Simulation summary

Q: What does PBE0@PBE give for Ga2AlP3 (C222) (-3% biaxial strain in the (010) plane)?
A: The theoretical minimum direct band gap is 2.693 eV.

Task: estimate the SCAN result for a sheet of Sb2S3.
Answer: theoretical minimum direct band gap 1.176 eV

Q: What does GGA-PBEsol give for Ga3YN4 (P-43m)?
A: The theoretical minimum direct band gap is 1.863 eV.

Task: estimate the GGA-PBEsol result for Zn4Ga2O7 (P6_3/mmc) (+1.5% uniaxial strain along [11-20]).
Answer: theoretical minimum direct band gap 0.891 eV

Task: estimate the HSE06@PBE result for wurtzite AlN (P63mc) (+1% uniaxial strain along [11-20]).
Answer: theoretical minimum direct band gap 5.311 eV
Experimentally, unstrained AlN (wurtzite, P63mc) has a band gap of 6.0 eV (300 K).

Task: estimate the PBE+D3(BJ) result for a sheet of BiInSb2Te6 (+2.4% biaxial strain in its plane) (remark: doubtful).
Answer: theoretical minimum direct band gap 0.783 eV

Task: estimate the DFT-LDA result for YIn4N5 (I4/m) (-1.5% biaxial strain in the (001) plane).
Answer: theoretical minimum direct band gap 0.942 eV

Q: What does GW (G0W0 from PBE) give for ordered InP0.75As0.25 (Cm)?
A: The theoretical minimum direct band gap is 0.856 eV.

Task: estimate the PBE0@PBE result for β-tridymite SiO2 (P63/mmc) (-1.2% uniaxial strain along [11-20]).
Answer: theoretical minimum direct band gap 7.954 eV
In experiments on unstrained SiO2 (P42/mnm), the optical gap is 8.75 eV (single crystal, 290 K, optical absorption threshold).

Task: estimate the GGA-PBE result for YAl3N4 (Pm-3m) (on the lattice of ScAl3N4).
Answer: theoretical minimum direct band gap 1.748 eV

Q: What does GW (G0W0 from PBEsol) give for InGa2Al3N6 (Cm) (+3% uniaxial strain along [100])?
A: The theoretical minimum direct band gap is 3.457 eV.

Task: estimate the GW (G0W0 from PBE) result for HfSSe (C2/m).
Answer: theoretical minimum direct band gap 1.140 eV

Task: estimate the PW91 result for ordered Sn0.5Ge0.5O2 (Pmn2_1) (-2% uniaxial strain along [100]).
Answer: theoretical minimum direct band gap 0.938 eV

Task: estimate the DFT-LDA result for Zn4SeTe3 (P4mm).
Answer: theoretical minimum direct band gap 0.592 eV

Task: estimate the HSE06@PBE result for ordered W0.5Mo0.5S1.5Se0.5 (P3m1) (+0.8% biaxial strain in the (0001) plane).
Answer: theoretical minimum direct band gap 1.269 eV

Task: estimate the HSE06 hybrid DFT result for CaBaTi2O6 (P4/mmm) (on the lattice of CaPbTi2O6).
Answer: theoretical minimum direct band gap 3.481 eV